With r²SCAN, we obtain for ThCr2Si2-type BaRu2As2 (I4/mmm) a length of lattice vector a of 4.162 Å and a unit-cell parameter c of 12.40 Å. In experiments on it, a = 4.152, c = 12.25 Å (ThCr2Si2-type tetragonal, 300 K, powder XRD). Calculations on Mg2ZnO3 (Immm, no. 71) (+1.5% biaxial epitaxial strain on (001), i.e. {110} referred to the cubic parent cell) with GGA-PBEsol yield a length of lattice vector a of 3.041 Å, a unit-cell parameter b of 4.292 Å and a unit-cell parameter c of 8.895 Å. With GGA-PBE, we obtain for Sn3In (Pm-3m, no. 221) a length of lattice vector a of 4.814 Å. With GGA-PBEsol, we obtain for Si2GeO6 (C2, no. 5) a length of lattice vector a of 8.665 Å, a unit-cell parameter b of 4.932 Å and a unit-cell parameter c of 5.511 Å. With r²SCAN, we obtain for Cd5HgS3Te3 (P3m1, no. 156) a length of lattice vector a of 4.402 Å and a unit-cell parameter c of 21.66 Å. Calculations on BiTe (P-3m1) with PBE+D3(BJ) yield a length of lattice vector a of 4.415 Å and a unit-cell parameter c of 23.82 Å. Experiment gives BiTe (P-3m1) a = 6.47 Å (298 K). Calculations on chalcopyrite CdGeP2 (I-42d, no. 122) with GGA-PBEsol yield a length of lattice vector a of 5.718 Å and a unit-cell parameter c of 10.85 Å. Experiment gives CdGeP2 (I-42d) a = 5.741, c = 10.775 Å. With PBE+D3(BJ), we obtain for Sb substituting for Te in In3GaTeSe3 (P3m1) (1 in 4) a length of lattice vector a of 4.001 Å, a unit-cell parameter c of 16.91 Å, a mean distance between the dopant and its 3 nearest neighbours of 2.840 Å and a volumetric strain based on volume per atom of -1.020 %. Calculations on In substituting for Zn (site 2 of 2) in 4H-ZnS (P63mc) (6.25% In) with r²SCAN yield a length of lattice vector a of 3.839 Å, a unit-cell parameter c of 12.63 Å, a mean distance between the dopant and its 4 nearest neighbours of 2.580 Å and a volumetric strain based on volume per atom of 2.895 %. With GGA-PBEsol, we obtain for CaNi2P2 (I4/mmm, no. 139) a length of lattice vector a of 3.865 Å and a unit-cell parameter c of 9.257 Å. When it is measured, a = 3.916, c = 9.363 Å. Calculations on BaNi2P2 (I4/mmm, no. 139) with GGA-PBE yield a length of lattice vector a of 3.954 Å, a unit-cell parameter c of 11.96 Å, a mass density of 5.623 g cm⁻³, an average nearest-neighbour interatomic distance of 2.480 Å and a shortest interatomic distance of 2.254 Å. In experiments on it, a = 3.947, c = 11.82 Å. Calculations on a Si substitutional on Al (SiAl) (site 1 of 2) in InGaAlP3 (P3m1, no. 156) (on 1 of 6 sublattice sites) with GGA-PBEsol yield a length of lattice vector a of 3.957 Å, a unit-cell parameter c of 19.31 Å, a mean distance between the dopant and its 4 nearest neighbours of 2.314 Å and a volumetric strain based on volume per atom of -0.327 %. With GGA-PBEsol, we obtain for a Pt substitutional on Co (PtCo) in CoCuSi2 (Pmc2_1, no. 26) (doped with 25% platinum) a length of lattice vector a of 3.424 Å, a unit-cell parameter b of 5.671 Å, a unit-cell parameter c of 5.214 Å, a mean distance between the dopant and its 6 nearest neighbours of 2.443 Å and a volumetric strain based on volume per atom of 4.102 %. Calculations on rock-salt ZrC (Fm-3m) with GGA-PBEsol yield a length of lattice vector a of 4.668 Å, a mass density of 6.742 g cm⁻³, an average nearest-neighbour interatomic distance of 2.334 Å and an average distance from C to its 6 nearest neighbors of 2.334 Å. In experiments on it, a = 4.7 Å and the density is 6.56 g/cm³ (cubic, theoretical). With PBE+D3(BJ), we obtain for Cl substituting for S (next to 3 Zr) in ZrMoS4 (P-6m2) (1 in 16) a length of lattice vector a of 3.328 Å, a unit-cell parameter c of 12.10 Å, a mean distance between the dopant and its 3 nearest neighbours of 2.617 Å and a volumetric strain based on volume per atom of 0.158 %. With GGA-PBE, we obtain for an Ag substitutional on Ti (AgTi) in TiTa2NbC4 (R3m, no. 160) (on 1 of 4 sublattice sites) a length of lattice vector a of 3.164 Å, a unit-cell parameter c of 30.96 Å, a mean distance between the dopant and its 6 nearest neighbours of 2.338 Å and a volumetric strain based on volume per atom of 1.792 %. With GGA-PBE, we obtain for rhombohedral GaLaO3 a length of lattice vector a of 5.600 Å, a unit-cell parameter c of 13.46 Å, a mass density of 6.992 g cm⁻³, an average nearest-neighbour interatomic distance of 2.087 Å and an average distance from La to its 3 nearest neighbors of 2.408 Å. When it is measured, a = 5.579, c = 13.54 Å (high-temperature, LaAlO3 type, high-temperature phase, hexagonal axes). When GaLaO3 (perovskite, Pnma) is measured, the density is 7.208 g/cm³ (from unit-cell volume). With GGA-PBE, we obtain for calcite-type InBO3 (R-3c) a length of lattice vector a of 4.891 Å and a unit-cell parameter c of 15.75 Å. When it is measured, a = 4.823, c = 15.456 Å (calcite type). With GGA-PBEsol, we obtain for an Al substitutional on Ga (AlGa) (site 1 of 2) in ScInGa2O6 (R3, no. 146) (on 1 of 8 sublattice sites) a length of lattice vector a of 5.176 Å, a unit-cell parameter c of 14.02 Å, a mean distance between the dopant and its 6 nearest neighbours of 1.947 Å and a volumetric strain based on volume per atom of -0.756 %. With GGA-PBE, we obtain for a Nb substitutional on Ti (NbTi) (site 2 of 2) in HfTi3O8 (Immm, no. 71) (doped with 11.1% niobium) a length of lattice vector a of 6.105 Å, a unit-cell parameter b of 6.666 Å, a unit-cell parameter c of 6.685 Å, a mean distance between the dopant and its 6 nearest neighbours of 2.005 Å and a volumetric strain based on volume per atom of 1.214 %. With r²SCAN, we obtain for SiGe5N8 (Pm) a length of lattice vector a of 7.965 Å, a unit-cell parameter b of 3.052 Å and a unit-cell parameter c of 7.980 Å. Calculations on chernovite-(Y) (YAsO4) with GGA-PBE yield a length of lattice vector a of 7.150 Å, a unit-cell parameter c of 6.360 Å, a mass density of 4.654 g cm⁻³, an average nearest-neighbour interatomic distance of 1.820 Å and an average distance from As to its 4 nearest neighbors of 1.720 Å. In the lab, YAsO4 (I41/amd) shows a = 7.039, c = 6.272 Å (chernovite, single crystal) and a density of 4.85 g/cm³ (chernovite (zircon type)). With GGA-PBE, we obtain for NbW (Pm, no. 6) a length of lattice vector a of 3.225 Å, a unit-cell parameter b of 4.579 Å, a unit-cell parameter c of 7.074 Å, a mass density of 13.55 g cm⁻³, an average nearest-neighbour interatomic distance of 2.766 Å and an average distance from Nb to its 8 nearest neighbors of 2.814 Å. With GGA-PBEsol, we obtain for GaAlS3 (Cm) a length of lattice vector a of 15.35 Å, a unit-cell parameter b of 3.618 Å, a unit-cell parameter c of 6.989 Å, a mass density of 3.382 g cm⁻³, an average nearest-neighbour interatomic distance of 2.303 Å and a cell angle beta (conventional cell) of 102.6 deg. Calculations on GeSi2 (Cm, no. 8) with GGA-PBEsol yield a length of lattice vector a of 14.48 Å, a unit-cell parameter b of 3.890 Å and a unit-cell parameter c of 9.293 Å. Calculations on B substituting for N in TaN (P-62m) (1 in 18) with GGA-PBEsol yield a length of lattice vector a of 5.211 Å, a unit-cell parameter c of 2.901 Å, a mean distance between the dopant and its 5 nearest neighbours of 2.160 Å and a volumetric strain based on volume per atom of 0.808 %. Calculations on HfZrN2 (P4/mmm, no. 123) with GGA-PBE yield a length of lattice vector a of 3.226 Å, a unit-cell parameter c of 4.571 Å, a mass density of 10.39 g cm⁻³, an average nearest-neighbour interatomic distance of 2.281 Å and a shortest interatomic distance of 2.281 Å. With r²SCAN, we obtain for WIrO4 (I4_1md, no. 109) a length of lattice vector a of 6.496 Å and a unit-cell parameter c of 6.295 Å. Calculations on a N substitutional on C (NC) (site 1 of 5) in MoSi4C5 (R3m, no. 160) (doped with 20% nitrogen) with GGA-PBEsol yield a length of lattice vector a of 3.036 Å, a unit-cell parameter c of 41.70 Å, a mean distance between the dopant and its 4 nearest neighbours of 2.101 Å and a volumetric strain based on volume per atom of 2.689 %. Calculations on InGaZnO4 (R3m) with GGA-PBEsol yield a length of lattice vector a of 3.315 Å and a unit-cell parameter c of 25.75 Å. Calculations on TiVO4 (P21/m) with GGA-PBEsol yield a length of lattice vector a of 5.828 Å, a unit-cell parameter b of 3.672 Å, a unit-cell parameter c of 8.947 Å, a mass density of 2.825 g cm⁻³, an average nearest-neighbour interatomic distance of 1.789 Å and a cell angle beta (conventional cell) of 91.50 deg. With r²SCAN, we obtain for ZrTiPd2Si4 (Pm) a length of lattice vector a of 4.989 Å, a unit-cell parameter b of 3.536 Å and a unit-cell parameter c of 7.143 Å.